We ran DFT (r2SCAN) on Sn3Hf5(11-22) surface (P6_3/mcm, no. 193) and found that its workfunction is 3.95 eV.

When Nb2Sr6O11(011) surface (P1, no. 1) is calculated with DFT (r2SCAN), the surface energy is 1.02 J/m^2.

When the (11-20) surface of Li2AgGa2 (R-3m) is calculated with DFT (r2SCAN), the workfunction is 4.01 eV.

When LiVOF3 (P21) is calculated with r2SCAN+U, the ρ is 3.12 g cm⁻³ and the decomposition energy ΔEd (compound minus competing phases) is 12 meV per atom.

When B20 ruthenium monosilicide is calculated with an optimally tuned hybrid (PBE-based), the tuned fraction of short-range exact exchange is 4.7 % and the mean-square spread of the Wannier orbital chosen for optimal tuning is 3.82 Å².

We ran Meep, on r2SCAN+rVV10 with the gap of HSE06 on Cd2HgTe3 (Cc, no. 9) and found that its metalens zone efficiency at 633 nm is 18.6 %.

We ran DFT (r2SCAN) on Ru2VTa3 (Cmmm, no. 65) and found that its modulus of elasticity in shear is 96 GPa and its Young's modulus is 256 GPa.

When HgTeO4 (P2/c) is calculated with MPB, on r2SCAN with the gap of HSE06, the minimum wavelength for anomalous GVD in a waveguide is 680 nm.

When GaMg2CuSe4 (I-42m, no. 121) is calculated with r2SCAN+rVV10, the magnetic moment is 0.00 μB/atom.

We ran DFT (r2SCAN) on HgAg2GeS4 (Pc, no. 7) and found that its V/N is 23.2 A^3/atom.

When Sn4Cu8Ca3 (P6_3mc, no. 186) is calculated with DFT (r2SCAN), the incompressibility is 79 GPa.

When Sc2Rh6B (Fm-3m) is calculated with DFT (r2SCAN), the ρ is 9.44 g cm⁻³, the decomposition energy ΔEd (compound minus competing phases) is -76 meV per atom, the energy of cohesion is 6.00 eV/atom and the electronic DOS g(EF) is 0.59 per eV per atom.

We ran DFT (r2SCAN) on strontium azide (Fddd, no. 70) and found that its ρ is 2.73 g cm⁻³, its decomposition energy ΔEd (compound minus competing phases) is 53 meV per atom and its energy of cohesion is 4.59 eV/atom. When Sr(N3)2 (Fddd) is measured, the density is 2.73 g/cm³.

When FeCaNa3O4 (P-1, no. 2) is calculated with harmonic phonons in HSE06 (as a correction to r2SCAN's, with PBEsol+U's Born charges), the average phonon frequency (HSE06) is 284 cm⁻¹, the E_ZPE from HSE06 phonons is 52.8 meV per atom, the minimum phonon frequency over cell-doubling q-points from HSE06 (negative values denote imaginary frequencies) is 50 cm⁻¹, the highest HSE06 phonon frequency is 688 cm⁻¹ and the average force constant of iron (HSE06) is 345.6 N/m.

When Cu2FeGeSe4 (Pmn21) is calculated with DFT (r2SCAN), the largest site-resolved magnetic moment is 3.27 μ_B, the saturation magnetization is 0.00 T and the energy gain of the FM state over the most stable alternative spin configuration is -13 meV per magnetic atom.

When AlZnSbTe (Pmn2_1, no. 31) (temperature: 300) is calculated with r2SCAN+rVV10, the c-axis κ_lat at 300 K from first-principles Boltzmann transport (r²SCAN) is 14.73 W m-1 K-1.

We ran r2SCAN with independent particles and HSE06's gap, where absorption reaches 1 per μm on thorium(IV) nitride (R-3m, no. 166) (remark: by direct transitions alone, 0.74 eV above the indirect gap) and found that its photon energy at α = 1 × 10⁴ cm⁻¹ is 3.13 eV.

We ran r2SCAN+DMFT at 600 K with a fixed double counting on VCo2Si (Fm-3m, no. 225) (remark: with mostly assumed scattering) and found that its κe(600 K) from paramagnetic DMFT is 15.5 W m-1 K-1.

When Zn7Ba2F18 (P-1, no. 2) is calculated with TASK, the TASK-calculated energy separation between the lowest direct gap and the fundamental gap is 0.04 eV.

When ZrGeO3 (R-3, no. 148) is calculated with HSE06+D3, the frequency of the highest optical mode at Γ calculated with the HSE06 hybrid functional, neglecting LO–TO splitting is 687 cm⁻¹, the strongest IR line intensity normalized to the sum of all IR intensities, calculated with HSE06 is 37 %, the IR intensity of the strongest mode (HSE06) is 2301 km/mol per formula unit and the volume-normalized sum of all IR mode intensities calculated with HSE06 is 82.74 km/mol per Å³.

We ran DFT (r2SCAN) on CuGeAsS (Pca21) and found that its modulus of elasticity in shear is 39 GPa and its Young's modulus is 101 GPa.

When BeK4P2 (R-3m, no. 166) is calculated with hybrid DFT (HSE06), the calculated E_gap is 1.83 eV.

We ran DFT (r2SCAN) on MoTi4N4 (I4/m, no. 87) and found that its V/N is 10.4 A^3/atom.

We ran a fit to the RPA's screening (on r2SCAN's bands) on scheelite-type potassium perrhenate and found that its screening parameter μ is 1.37 Å⁻¹.

When Cu2MnSe4 (P-3m1) is calculated with DFT (r2SCAN), the magnetic moment is 0.53 μB/atom.

When hafnon (hafnium silicate) is calculated with r2SCAN, quasi-harmonic to first order, the c-axis CTE at 300 K (r2SCAN) is 4.3 ×10⁻⁶ K⁻¹. Measurements on HfSiO4 (I41/amd) find a linear thermal expansion coefficient of 6.1 10⁻⁶/K (along c, 298 to 1073 K, high-temperature XRD).

When the (0001) surface of CaIr2O6 (P-31m) is calculated with DFT (r2SCAN), the surface energy is 0.88 J/m^2.

We ran G0W0 from r2SCAN (with r2SCAN's spin-orbit coupling added) on double perovskite Ba2ScTaO6 (Fm-3m) and found that its calculated direct QP gap minus fundamental QP gap (G_0W_0, SOC included) is 0.00 eV.

When SnSr6O8 (Fm-3m, no. 225) is calculated with hybrid DFT (HSE06), the V/N is 17.3 A^3/atom.

When Ru3Sc3Pa (R3m, no. 160) is calculated with DFT (r2SCAN), the magnetic moment is 0.00 μB/atom.

When the (01-15) surface of Fe7Pt6 (R-3m) is calculated with DFT (r2SCAN), the workfunction is 4.47 eV.

We ran DFT (r2SCAN) on Pb8Ti8O23 (Pmm2) and found that its modulus of elasticity in shear is 37 GPa and its Young's modulus is 94 GPa.